First-principles data

When trigonal Zr4In2BN in P-3m1, #164 is calculated with MACE-MPA-0 (machine-learned potential), the volume is 18.3 Å^3/atom.

We ran DFT-HSE06 on ScAlO3 in Pmn21 and found that its volume is 16.3 Å^3/atom. Experimentally, ScAlO3 (Pnma) has a volume of 9.30 Å³/atom (diffraction).

We ran r²SCAN+D3(BJ) on RbPtH2 in Cmcm and found that its volume is 19.5 Å^3/atom.

When hexagonal Sr2Zn2Sb2O in P63/mmc, #194 is calculated with r²SCAN+D3(BJ)-ATM, the volume is 23.8 Å^3/atom.